First-principles data

1. Cs2PoO3 (space group P63): r2SCAN volume 27 Å³/atom
2. PbBOF3 (space group P2_1): r2SCAN volume 12 Å³/atom
3. SrCu2Au3 (space group P6/mmm): PBEsol volume 19 Å³/atom
4. Sr2PbO3 (space group C2): r2SCAN+rVV10 volume 17 Å³/atom
5. Lu2Ir2Al (space group Immm): PBEsol volume 19 Å³/atom
6. SrYbIn4 (space group P-6m2): r2SCAN volume 28 Å³/atom
7. V8H3 (space group I-4m2): r2SCAN volume 10 Å³/atom
8. fluorite-type PtGa2 (space group Fm-3m): r2SCAN volume 17 Å³/atom; vs lab value: volume 17.21 Å³/atom (diffraction)
9. CsBTeS (space group Immm): r2SCAN+rVV10 volume 35 Å³/atom
10. Sn2SiSF6 (space group P1): r2SCAN+rVV10 volume 16 Å³/atom
11. ramsdellite-type titanium dioxide: r2SCAN+rVV10 volume 11 Å³/atom; vs lab value: volume 11.43 Å³/atom (diffraction)
12. Zn2PO4 (space group P-1): r2SCAN volume 15 Å³/atom